Simulation summary

[PET-OMat-S (machine-learned potential)] MnNiPb2Y2 (P-4m2): G_VRH = 29.78 GPa, VRH-averaged elastic modulus E = 78.08 GPa, elastic stiffness constant C11 = 108.5 GPa, elastic stiffness constant C12 = 39.71 GPa, elastic stiffness constant C13 = 51.80 GPa, elastic stiffness constant C33 = 118.8 GPa
[r2SCAN] 4H-CSi (P63mc) (remark: doubtful: it includes the strain energy of another functional's geometry): E − E(P3m1) = -512.7 meV/atom
[revPBE] BrNV (Cmmm), under an applied pressure of 6 GPa: total magnetic moment per atom = 0.2 μB/atom
[PBE] Hf3SnO8 (Amm2), +1.5% uniaxial strain along [001]: distance from tin to the furthest atom in its first coordination sphere = 2.079 Å, average Poisson strain = -0.158 %
[r2SCAN] Cu4O3 (I41/amd), biaxial ε_∥ = -4.5%, (001) plane: total magnetic moment per atom = 0.3 μB/atom
[PBE] HfO3Pb (P4mm): enthalpy of formation = -2.5 eV/atom
[rSCAN] O9Pb3Ti2Zr (Pm): calculated direct band gap = 2.580 eV
[r2SCAN] C3Hf3OZr (Pmmm): cell volume per atom = 12 Å³/atom
[PBEsol] Fe3O6S (R3), under an applied pressure of 5 GPa: total magnetic moment per atom = 0.4 μB/atom
[LDA] 3R-MoS2 (R3m), +1.5% biaxial strain in the (0001) plane: cell volume per atom = 17 Å³/atom [experimental value: unstrained MoS2 (R3m): volume 17.73 Å³/atom (diffraction)]
[PBEsol] Be3O3SeZn (Pm): enthalpy of formation = -1.8 eV/atom
[PW91] rutile-type ZrO2 (P42/mnm) (remark: doubtful: it includes the strain energy of another functional's geometry): enthalpy of formation = -3.5 eV/atom [experimental value: ZrO2 (phase not stated): formation enthalpy -3.7465 eV/atom]
[PBE] Co2IrNi (R-3m) (remark: not the ground state): product of resistivity and electron mean free path, averaged over directions = 5.722 10⁻¹⁶ Ω m², basal-plane ρλ = 5.185 10⁻¹⁶ Ω m², out-of-plane (c-axis) ρλ product = 7.217 10⁻¹⁶ Ω m²
[HSE06@PBE] O2Sn (P6222): calculated bandgap = 3.7 eV [experimental value: O2Sn (P42/mnm): band gap 3.6 eV (0 K)]
[r2SCAN+rVV10] Sb (P4/mmm): calculated bandgap = 0.0 eV [experimental value: Sb (amorphous): band gap 0.1 eV]
[PET-OMat-S (machine-learned potential)] CoGeNi7Si3 (Pm), +1.2% uniaxial strain parallel to [001]: total energy per atom referenced to zero strain = 0.997 meV/atom, uniaxial tensile stress (negative in compression) = 2.353 GPa